DFT results

Crystal & Space group & System & Functional & Remark & Result & experimental value \\
\hline
Pb2STe & #26 & - & WC & - & volume 36 Å³/atom & - \\
MnTiF6 & Fm-3m & -0.5% biaxial strain in the (111) plane & PET-OMat-S (machine-learned potential) & - & elastic strain energy -0.001 meV per atom; ⟨σ∥⟩ (tension positive) -0.268 GPa & - \\
POF & #4 & +1.2% uniaxial deformation along [001] & LDA & - & electron band mass 1.33 m0 & - \\
Bi4SnSe4 & #12 & - & r²SCAN & - & ρ 7.296 g/cc; ⟨dNN⟩ 2.875 Å; a-axis lattice constant 14.53 Å; lattice parameter b 4.277 Å; c-axis lattice parameter 10.77 Å; cell angle beta (conventional cell) 120.2 ° & - \\
Cs2AlH4F & #123 & - & r²SCAN & - & onset of the high-absorption region (α ≥ 10/μm) 4.706 eV; R at 589 nm 6.928 %; n at 589 nm 1.714; imaginary part of the refractive index at 589 nm 0.000; n at 193 nm 1.791; imaginary part of the refractive index at 193 nm 0.525 & - \\
AsS & #186 & - & HSE06+D3(BJ) & doubtful: it includes the strain energy of another functional's geometry & enthalpy of formation 0.5 eV/atom & AsS (realgar (α), P21/c): formation enthalpy = -34.5 kJ/mol (298 K) \\
rock-salt LuBi & #225 & - & r²SCAN & without LO-TO splitting & highest phonon wavenumber at q = 0 (without LO–TO splitting) 117 cm^-1 & - \\
MnZrO3 & #161 & +1.5% isotropic strain within the (0001) plane & GGA-PBEsol & - & highest spin magnetic moment among all atomic sites 4.315 Bohr magnetons; elastic strain energy 4.335 meV per atom; ⟨σ∥⟩ (tension positive) 4.111 GPa & - \\
zinc-blende AlAs & - & -3% isotropic strain within the (001) plane & GGA-PBEsol & - & computed minimum direct band gap 2.006 eV & unstrained AlAs (zincblende, F-43m): smallest direct gap = 2.95 eV (300 K) \\
Cs4Ca2Cl4IBr3 & Amm2 & -1% uniaxial strain along [010] & HSE & - & computed minimum direct band gap 5.476 eV; elastic strain energy 0.372 meV per atom; σ_uniaxial (tensile > 0) -0.277 GPa & - \\
Mn2CoSn & #216 & P = 20 GPa & PET-OMat-S (machine-learned potential) & - & volume 12 Å³/atom & - \\
Sc4Sn3Ge & #25 & under uniaxial strain of -3% in the [001] direction, other dimensions fixed & r²SCAN & - & ⟨dNN⟩ 2.806 Å; shortest center-to-vertex distance in the Sn coordination polyhedron 2.809 Å; first-shell Sn bond distance (max.) 3.175 Å & - \\
CaScAl6 & #123 & -1.5% isotropic strain within the (001) plane & OFR2 & - & D(E) averaged from about 0.2 eV below to about 0.2 eV above EF 0.341 states/eV per atom & - \\
CaAgSb & Pnma & - & HSE & - & a-axis lattice constant 7.726 Å; lattice parameter b 4.602 Å; c-axis lattice parameter 8.498 Å; ρ 5.929 g/cc; ⟨dNN⟩ 2.977 Å; shortest center-to-vertex distance in the Sb coordination polyhedron 2.871 Å & a = 7.71, b = 4.598, c = 8.38 Å (powder XRD, on the paper's own axes) \\
NbMoCdC & P-3m1 & - & HSEsol & - & computed energy band gap 0.0 eV & - \\
La2PdHgSb2O2 & #115 & - & MS-PBEl & - & D(E) averaged from about 0.2 eV below to about 0.2 eV above EF 0.293 states/eV per atom & - \\
SrPdIrAl5 & Imm2 & - & GGA-PBEsol & without LO-TO splitting & highest phonon wavenumber at q = 0 (without LO–TO splitting) 451 cm^-1 & - \\
Zr2AlO & #194 & constrained to the Ti2AlO lattice & GGA-PBEsol & - & second-order elastic constant C33 485.5 GPa; second-order elastic constant C44 207.8 GPa; Poisson's ratio (Hill) 0.339; polycrystalline P-wave velocity 8.154 km s⁻¹; polycrystalline transverse sound velocity 4.025 km s⁻¹; Debye characteristic temperature from elastic data 577.5 K & - \\
Ca3Tl4Al2 & #12 & - & PET-MAD-S 1.6 (machine-learned potential) & - & GH 22.49 GPa; aggregate Young's modulus Y (VRH) 56.73 GPa; Poisson's ratio (Hill) 0.261; polycrystalline P-wave velocity 3.169 km s⁻¹; polycrystalline transverse sound velocity 1.801 km s⁻¹; Debye characteristic temperature from elastic data 200.2 K & - \\
Ga2SeS & P-3m1 & - & r²SCAN+D3(BJ) & - & lowest optical phonon frequency at Γ (imaginary shown as negative) 15.45 cm^-1 & - \\
CoZr4N5 & I4/m & spins alternating (001) planes & GGA-PBEsol & - & volume 11 Å³/atom & - \\
BaLaNiSbO6 & #8 & - & evGW0@r²SCAN & doubtful: the step to a band edge, which was taken from another method's bands, may not hold here & computed energy band gap 4.2 eV & - \\
AgSeO3 & P21/m & - & EV93 & doubtful & relative permittivity εr (electronic contribution, averaged over directions) 6.779; long-wavelength index of refraction (isotropic average) 2.604 & - \\
Cu3SbS4 & #38 & Imm2 ordering & HSE & doubtful: a label or description may not fit the structure that was computed & D(E) averaged from about 0.4 eV below to about 0.4 eV above EF 0.323 states/eV per atom & - \\